| Crystal | Symmetry | Case | Functional | Result | experiment |
|---|---|---|---|---|---|
| silicon carbide | #119 | -2% biaxial strain in the (001) plane | GFN1-xTB (tight binding) | cell volume per atom 11.3 A^3/atom | unstrained SiC (R3m): volume 10.33 Å³/atom (diffraction) |
| ordered Ta₀.₅Nb₀.₅N | #5 | +1% biaxial strain in the (010) plane, other dimensions held | DFT (PBE) | mean nearest-neighbor separation 2.100 Å; distance from tantalum to the closest atom in its first coordination shell 2.048 Å; maximum first-shell Ta–neighbour separation r_max 2.191 Å | - |
| RhCo | P4/mmm | - | DFT (PBE) | density of states within about 0.4 eV of the Fermi energy 1.571 states/eV per atom; spin polarisation near the Fermi level -16.71 %; highest spin magnetic moment among all atomic sites 1.734 μ_B; total-energy difference E − E(ordered R-3m) 4.971 meV per atom | - |
| Pb₂SnNbO₆ | #123 | - | DFT (PBEsol) | formation enthalpy -1.73 eV/atom | - |